First-principles data

N2 Sn1 Sr1 (R-3m, no. 166) | DD-r2SCANH with spin-orbit coupling | computed band gap E_g: 2.5 eV
As1 Bi2 Li5 Yb2 (I4mm, no. 107) | r2SCAN+rVV10 | G-modulus: 30.4 GPa | elastic modulus (E): 72.3 GPa
B11 O10 S7 Si2 (P-3, no. 147) | r2SCAN+rVV10 | density ρ: 2.37 g cm⁻³
CsPbF3 (R3c) | PBE0 | V/N: 23 Å³/atom [measured: volume 21.84 Å³/atom (diffraction)]
As1 Sb1 Te4 (P21, no. 4) | r2SCAN+rVV10 | E_form: 0.0 eV per atom
Ca2 Mg1 S4 Sn1 (P4/mmm, no. 123) | vdW-DF-cx | E_form: -1.6 eV per atom
Co2 H6 Sr1 (P63/mcm, no. 193) | r²SCAN (remark: the magnetic order is undecided) | net magnetic moment μ: 0.2 Bohr magnetons per atom
I7 W1 Zr1 (Cm, no. 8) | r2SCAN+rVV10 | E_form: -0.6 eV per atom
SrZnSn (P63/mmc) | r²SCAN | density ρ: 5.33 g cm⁻³ | cohesive energy: 2.80 eV per atom | total density of states (TDOS) at E_F: 0.127 per eV per atom
K2S2O7 (P1) | GGA-PBE | V/N: 18 Å³/atom [measured: K2S2O7 (C2/c): volume 14.95 Å³/atom (diffraction)]
F5 Sn1 Tl3 (I4cm, no. 108) | GGA-PBE | density ρ: 6.34 g cm⁻³ | energy relative to the most stable decomposition products: 46 meV/atom | cohesive energy: 3.55 eV per atom
F6 In1 Ta1 (R-3, no. 148) | r2SCAN+U | computed band gap E_g: 4.0 eV
TlAgCdS2 (I-4m2) | r²SCAN | V/N: 24 Å³/atom
Rb4Mn3F12 (Cmmm) | r2SCAN+U (remark: the magnetic order is undecided) | maximum local magnetic moment: 4.19 Bohr magnetons | μ_0M_s: 0.00 T | lowest energy among non-FM spin configurations, referenced to FM: -17 meV per magnetic atom
P1 Ru1 Se1 (P21/c, no. 14) | r2SCAN+rVV10 | net magnetic moment μ: 0.0 Bohr magnetons per atom
Co1 Ga1 S3 (Cmc21, no. 36) | r2SCAN+rVV10 | density ρ: 4.29 g cm⁻³ | energy relative to the most stable decomposition products: 84 meV/atom | cohesive energy: 4.05 eV per atom